First-principles data

compound; symmetry; case; method; remark; result; observed
wolframite-type nickel molybdate; -; substitutional Si impurity at the O site (next to 2 Mo and 1 Ni), 1 in 32; r2SCANh; "not the ground state; doubtful: the cell isn't fully relaxed"; "calculated largest gap near E_F 1.276 eV; total magnetic moment per cell 12 Bohr magnetons; maximum atom-resolved spin moment 1.691 Bohr magnetons"; undoped NiMoO4 (P2/c): band gap = 1.7 eV (polycrystal, 295 K, optical reflectance edge)
RaSrBr4; R-3m; -; DD-RSH-CAM; -; "calculated largest gap near E_F 6.607 eV; calculated HOMO-LUMO gap 6.607 eV"; -
Ag2GeS3; Cmc21; -; HISS; -; "calculated largest gap near E_F 2.362 eV; calculated HOMO-LUMO gap 2.362 eV"; band gap = 1.98 eV (optical absorption edge)
In7GaSb8; Pmm2; -; DFT-HSE06; -; "calculated largest gap near E_F 0.218 eV; calculated HOMO-LUMO gap 0.218 eV"; -
Sn4PtS9Se; P3m1; neutral Sn vacancy (site 3 of 4), 45-atom cell; HISS; -; "calculated largest gap near E_F 1.209 eV; calculated HOMO-LUMO gap 1.209 eV"; -
Ba2BiTaO6; R-3; Zr substituting for Bi, 1 in 4; DFT-HSE06; -; "calculated largest gap near E_F 3.268 eV; calculated HOMO-LUMO gap 0.000 eV"; Ba2BiTaO6 (R-3): band gap = 3.2 eV (film, 40 nm, optical absorption)
In2GaAlP4; P-4m2; substitutional Sn impurity at the In site, 12.5% Sn; DFT-r2SCAN; -; "calculated largest gap near E_F 1.450 eV; calculated HOMO-LUMO gap 0.000 eV"; undoped Al0.25Ga0.25In0.5P (alloy, F-43m): band gap = 2.25 eV (disordered alloy, at direct-indirect crossover composition)
thortveitite (scandium disilicate); C2/m; substitutional Cu impurity at the Si site, 25% Cu; LAK; -; "calculated largest gap near E_F 3.297 eV; calculated HOMO-LUMO gap 0.621 eV"; -
Si6Ge5Sn; P-4m2; substitutional Sb impurity at the Ge site (site 3 of 3), 1 in 20; OFR2; -; "calculated largest gap near E_F 0.306 eV; calculated HOMO-LUMO gap 0.000 eV"; -
In3Ga2Al2As7; I-4m2; neutral antisite Al on the Ga sublattice, 28-atom cell; TASK; -; "calculated largest gap near E_F 1.544 eV; calculated HOMO-LUMO gap 1.544 eV"; -
Al5P2Sb3; Imm2; neutral antisite Sb on the Al sublattice (next to 4 Sb), 30-atom cell; DFT-HSE06; -; "calculated largest gap near E_F 0.409 eV; calculated HOMO-LUMO gap 0.237 eV"; -
Cs3Rb2CuSb2; R-3m; -; DFT-PBEsol; -; "calculated largest gap near E_F 1.000 eV; calculated HOMO-LUMO gap 1.000 eV"; -
lead titanate; P21/m; substitutional Sn impurity at the Pb site, 1 in 6; DFT-HSE06; -; "calculated largest gap near E_F 3.471 eV; calculated HOMO-LUMO gap 3.471 eV"; -
MgCd2ZnO4; Cm; substitutional N impurity at the O site (site 6 of 8), 6.25% N; r2SCANh; -; "calculated largest gap near E_F 1.547 eV; calculated HOMO-LUMO gap 1.547 eV; total magnetic moment per cell 1 Bohr magnetons; maximum atom-resolved spin moment 0.679 Bohr magnetons"; -
CaZn2P2; P-3m1; -; HSE06@PBE; -; "calculated largest gap near E_F 1.598 eV; calculated HOMO-LUMO gap 1.598 eV"; -
ScIn2AlN4; P2/m; neutral antisite Sc on the In sublattice (site 1 of 2), 32-atom cell; B1WC; -; "calculated largest gap near E_F 2.427 eV; calculated HOMO-LUMO gap 2.427 eV"; -
PdSe2O5; C2/c; -; DD-r2SCANH; -; "calculated largest gap near E_F 3.601 eV; calculated HOMO-LUMO gap 3.601 eV"; -
α-germanium selenide; -; substitutional C impurity at the Se site, 1 in 16; DFT-HSE06; -; "calculated largest gap near E_F 1.238 eV; calculated HOMO-LUMO gap 1.238 eV"; undoped GeSe (Pnma): band gap = 1.0 eV (single crystal, optical absorption)
barium metasilicate; P212121; substitutional Ge impurity at the Si site, 12.5% Ge; rev-vdW-DF2; -; "calculated largest gap near E_F 4.372 eV; calculated HOMO-LUMO gap 4.372 eV"; -
HfSeTe; -; neutral missing Hf atom (next to 3 Se and 3 Te) in a sheet, 27-atom cell; TASK; -; "calculated largest gap near E_F 1.083 eV; calculated HOMO-LUMO gap 0.000 eV"; -
Na4CoO4; P-1; -; DFT-PBEsol; not the ground state; "calculated largest gap near E_F 0.542 eV; calculated HOMO-LUMO gap 0.542 eV"; -
Zn-kapellasite (H6Cu3ZnO6Cl2); -; -; r2SCAN+rVV10; -; "calculated largest gap near E_F 1.266 eV; calculated HOMO-LUMO gap 1.266 eV"; -
ScAl5N6; P3m1; substitutional Si impurity at the Al site (site 1 of 5), 1 in 20; DFT-HSE06; -; "calculated largest gap near E_F 2.797 eV; calculated HOMO-LUMO gap 0.901 eV; total magnetic moment per cell 1 Bohr magnetons; maximum atom-resolved spin moment 0.087 Bohr magnetons"; -
ScSbSe2Te; P1; neutral Sc vacancy (next to 3 Se and 3 Te), 30-atom cell; DFT-r2SCAN; -; "calculated largest gap near E_F 0.462 eV; calculated HOMO-LUMO gap 0.000 eV"; -
InAl5As6; C2; neutral As self-interstitial, 48-atom cell; HISS; doubtful; calculated largest gap near E_F 0.863 eV; -
Mg2HgZn2Te5; Imm2; -; DD-r2SCANH; -; "calculated largest gap near E_F 2.066 eV; calculated HOMO-LUMO gap 2.066 eV"; -
Ag2PbBr4; C2/m; -; WC; -; "calculated largest gap near E_F 2.394 eV; calculated HOMO-LUMO gap 2.394 eV"; -
ScGa4AlN6; P3m1; neutral Sc-on-Ga antisite (site 1 of 4), 36-atom cell; GW (G₀W₀@r2SCAN); -; "calculated largest gap near E_F 3.861 eV; calculated HOMO-LUMO gap 3.861 eV"; -
SnZrCl6; R-3; neutral Zr vacancy, 32-atom cell; DFT-PBEsol; doubtful: the moment doesn't fit the electron count, so bands are partly filled on this k-mesh; "calculated largest gap near E_F 1.232 eV; calculated HOMO-LUMO gap 0.000 eV"; -
wolframite-type scandium niobate; P2/c; substitutional Pb impurity at the Sc site, 1 in 4; DFT (LDA); -; "calculated largest gap near E_F 1.600 eV; calculated HOMO-LUMO gap 0.000 eV"; ScNbO4 (P2/c): optical gap = 4.8 eV (from a fit with excitons, not a Tauc plot, at room temperature, by diffuse reflectance, on a powder)
AsP3; R3; -; r2SCAN0; -; "calculated largest gap near E_F 2.553 eV; calculated HOMO-LUMO gap 2.553 eV"; -
MgSc2GeO6; R3; neutral O self-interstitial, 40-atom cell; DFT-HSE06; -; "calculated largest gap near E_F 6.080 eV; calculated HOMO-LUMO gap 6.080 eV"; -